When GaKF3 in P-1, triclinic is calculated with DD-RSH-CAM, the computed band gap is 9.10 eV. When BiSbTe3 in Pmn2_1, orthorhombic is calculated with M06, the computed band gap is 1.47 eV. We ran r²SCAN on Al4HgSb4S in R3m, rhombohedral and found that its computed band gap is 0.66 eV. In experiments on ZnS (P63mc), the band gap is 3.91 eV (2H, 2 K, gap at Gamma). When 2H-ZnS is calculated with WC, the computed band gap is 2.05 eV. When AuLa2LiO2S2 in P-4m2, tetragonal is calculated with HISS+SOC, the computed band gap is 2.75 eV. We ran HSE06 on SnSc2MgO6 in R3, rhombohedral and found that its computed band gap is 5.58 eV. We ran HSE06 on BiLi2NaBr6 in R-3, rhombohedral and found that its computed band gap is 4.23 eV. When ScAsO3 in R3m is calculated with r²SCAN, the computed band gap is 4.64 eV. Experiment gives unstrained Ga2ZnGeN4 (alloy, P63mc) a band gap of 3.02 eV. We ran LDA on Ga2ZnGeN4 in I-42m, tetragonal (under biaxial strain of +4.5% in the (001) plane) and found that its computed band gap is 1.38 eV. We ran DSH on TiMg6O8 in Fm-3m, cubic (+1.5% axial strain along [001] at fixed cross-section) and found that its computed band gap is 7.71 eV. We ran M06-SX on scheelite WCaO4 and found that its computed band gap is 6.31 eV. When Co2HfSi2 in I4/mmm, tetragonal is calculated with HSE06, the computed band gap is 0.00 eV.